DFT results

DFT (LDA) run on SiO2 [#180], +1.5% uniaxial strain parallel to [1-100] finished: calculated band gap = 5.5 eV [expt.: unstrained SiO2 (α-quartz, P3121): band gap 8.9 eV]
GW (G0W0 from PBE) run on ordered GeS0.5Se0.5 [#166], 2 GPa (remark: doubtful: the gap is so narrow that the bands may be crossed or inverted) finished: calculated band gap = 0.0 eV [expt.: GeS0.5Se0.5 (alloy, Pnma) at ambient pressure: band gap 1.38 eV (polarised absorption and photoreflectance)]
DFT (LDA) run on InGaS2 [R3m], +2% biaxial strain in the (0001) plane finished: calculated band gap = 0.4 eV
revPBE run on HfZrTiN3 [#156], +1.5% equibiaxial strain in (0001) finished: calculated band gap = 0.0 eV